Calculated properties

| Crystal | Space group | System | Theory | Result | experiment |
|---|---|---|---|---|---|
| Hf3SnO8 | Fmm2, No. 42 | - | rSCAN | calculated smallest valence-to-conduction band gap at the same k-point 4.501 eV | - |
| TaVSe5 | C2/m, No. 12 | - | PET-MAD-S 1.6 (machine-learned potential) | V/N 31.7 Å³/atom | - |
| CdZnNCl | P3m1 | - | PBE+D3(BJ) | formation energy per atom -0.11 eV/atom | - |
| NbS2 | P-3m1, No. 164 | - | optB88-vdW | mean density of states in a window of roughly ±0.2 eV centred on E_F 0.627 states/eV per atom; Fermi velocity averaged over the Fermi surface 4.244 10⁵ m/s | - |
| In2AlGaO6 | Cm, No. 8 | -1.6% biaxial strain in the (001) plane | PET-OMAD-S (machine-learned potential) | V/N 11.1 Å³/atom | - |
| orthorhombic MgSiN2 | Pna21 | +0.5% biaxial strain in the (010) plane | DFT (PBE) | calculated smallest valence-to-conduction band gap at the same k-point 4.337 eV | MgSiN2 (Pna21): smallest direct gap 6.35 eV (film, optical transmittance) |
| InGaN2 | P3m1 | -1.5% uniaxial strain along [1-100] | MACE-MPA-0 (machine-learned potential) | lowest optical phonon frequency at Γ (imaginary shown as negative) 99.79 1/cm | - |
| HfPtS2Se2 | P3m1 | +1% uniaxial strain along [1-100] | r2SCAN+D3(BJ) | strain averaged over the two transverse directions -0.267 % | - |